First-principles data

At the r²SCAN+DMFT at 600 K with a fixed double counting, paramagnetic, with an assumed rate for phonons level, AlCo₃Mn₂ [P3̄m1, No. 164] (double counting: fixed, bands: r2scan, kelvin: 600) shows an electrical resistivity at 600 K from dynamical mean-field theory of 177 uOhm cm and a thermoelectric power calculated within DMFT at 600 K of 11.1 μV K⁻¹. According to DFT-r2SCAN, Fe2Co3Si [P-3m1] has an energy width of the hyperbolic regime of 0.00 eV, a chroma √(a*² + b*²) of 4, a CIE 1976 lightness (L*) of 78, an a* (CIE 1976 L*a*b*) of 4, a CIELAB yellow-blue coordinate b* of 2 and a minimum plasma energy over polarizations of 5.69 eV. At the PBE0 level, Y₂Te₄O₁₁ [C2/c, No. 15] shows a static relative permittivity of 21.5. According to DFT-HSE06, SnCs₂Se₃ [C2/m, No. 12] has a ΔHf of -1.04 eV per atom. At the DFT-HSE06 level, ZnTe (zinc telluride) (temperature: 300) shows a HSE06 BTE lattice thermal conductivity κL in the best-conducting direction at room temperature of 17.32 W m⁻¹ K⁻¹, a mean lattice contribution to the thermal conductivity at room temperature with all elements monoisotopic (Boltzmann equation, HSE06) of 17.97 W m⁻¹ K⁻¹, a Γ_4ph/Γ_total of heat-carrying modes (300 K, BTE, HSE06) of 19.1 %, a phonon mean free path at 50% cumulative lattice thermal conductivity at room temperature (BTE, HSE06) of 345.0 nm, an a-axis lattice thermal conductivity at room temperature (BTE, HSE06) of 17.32 W m⁻¹ K⁻¹ and a phononic thermal conductivity κph parallel to the crystallographic b axis at room temperature from the BTE at the HSE06 level of 17.32 W m⁻¹ K⁻¹. Measurements on it find a thermal conductivity of 18 W/(m K) (300 K). At the G₀W₀@r²SCAN (with r²SCAN's spin-orbit coupling added) level, RbSH (rubidium hydrosulfide) [P2₁/m, No. 11] shows a calculated minimum direct band gap (G0W0+SOC) of 5.77 eV and a smallest vertical gap minus band gap by single-shot GW including spin-orbit effects of 0.00 eV. At the DFT-r2SCAN level, Ta₄Li₃O₁₂ [P1, No. 1] shows a K0 of 113 GPa. According to DFT-r2SCAN, Sc₄C₃ [I4̄3d, No. 220] has a r2SCAN-BTE κl ∥ a at room temperature of 10.55 W m⁻¹ K⁻¹, a r2SCAN lattice thermal conductivity κL in the b direction at room temperature from the phonon Boltzmann equation of 10.55 W m⁻¹ K⁻¹, a c-axis lattice thermal conductivity at room temperature from the Boltzmann transport equation with r2SCAN of 10.55 W m⁻¹ K⁻¹, a phonon MFP at 50% of cumulative κL at room temperature from the Boltzmann transport equation with r2SCAN of 19.4 nm, a fractional four-phonon contribution to the inverse lifetime of heat-carrying phonons at room temperature from Boltzmann transport theory at the r2SCAN level of 12.0 % and a largest principal value of the r2SCAN BTE lattice thermal conductivity tensor at room temperature of 10.55 W m⁻¹ K⁻¹. At the r²SCAN+rVV10 level, cubic barium chloride [Fm3̄m, No. 225] shows a shear elastic modulus of 13 GPa and a Young's modulus E of 36 GPa. According to the Boltzmann equation for a metal (on r²SCAN's electron-phonon coupling, with PBEsol's spin-orbit correction), TiTa6W5 [Immm] has an electronic mean free path ℓ at room temperature from r²SCAN, with any spin–orbit coupling correction included of 6.4 nm, an intrinsic (phonon-limited) resistivity ρe-ph at room temperature (r²SCAN plus SOC correction, if any) of 15.15 uOhm cm, a r2SCAN resistivity of a square wire of width 8 nm at room temperature, including any spin-orbit correction of 18.2 uOhm cm, an electron transport relaxation time τtr at room temperature (Drude model, r2SCAN, incl. any SOC correction) of 10.6 fs, an electrical resistivity anisotropy ratio (max/min) of 1.51 and an electrical resistivity due to phonon scattering at room temperature along the least resistive direction of 11.79 uOhm cm. At the DFT-r2SCAN level, Tb4CS2 [Cmmm] (remark: 4f levels left out) shows a calculated energy band gap of 0.00 eV. At the DFT-r2SCAN level, Cd₂MgS₃ [Cmc2₁, No. 36] shows a calculated energy band gap of 2.41 eV. According to DFT-r2SCAN, the (01-18) surface of Pr3Rh7Pd2 [R-3m] has a surface energy per unit area of 1.75 J/m². According to Boltzmann equation in r²SCAN, Ca3PbSe4 [R-3m] (temperature: 300) has an average lattice thermal conductivity at room temperature from the Boltzmann transport equation with r2SCAN of 2.22 W m⁻¹ K⁻¹, a lattice thermal conductivity along the least conductive direction at room temperature (r2SCAN) of 1.71 W m⁻¹ K⁻¹, a lattice thermal conductivity anisotropy ratio κ_max/κ_min at room temperature (BTE, r2SCAN) of 1.45, a mean relative phonon linewidth at room temperature (BTE, r2SCAN) of 2.14 % and a ratio of coherence conductivity κc to total lattice thermal conductivity κL at room temperature (BTE with the r2SCAN functional) of 9.74 %. According to G₀W₀@r²SCAN, Mg₂Ca₂As₂O [I4/mmm, No. 139] has a fast impact-ionisation onset E_onset (electrons, G0W0) of 6.39 eV, a calculated Eg (G0W0, as used in the ionization rates) of 2.35 eV and a G0W0 electron lifetime at 15 eV above the CBM of 0.45 fs. At the Boltzmann equation in the hybrid HSE06+D3 level, LaI₂Br [Cmcm, No. 63] (temperature: 300) shows a mean phonon thermal conductivity at room temperature from Boltzmann transport with the HSE06 hybrid functional of 2.09 W m⁻¹ K⁻¹, a lowest principal lattice thermal conductivity (LTC) at room temperature from an HSE06 phonon BTE calculation of 0.87 W m⁻¹ K⁻¹, a lattice thermal conductivity anisotropy ratio κ_max/κ_min at room temperature (BTE, HSE06) of 3.18, a mean ratio of phonon linewidth to phonon frequency at room temperature from the Boltzmann equation with HSE06 force constants of 1.88 % and a relative coherence contribution to the lattice thermal conductivity at room temperature (BTE, HSE06) of 4.56 %.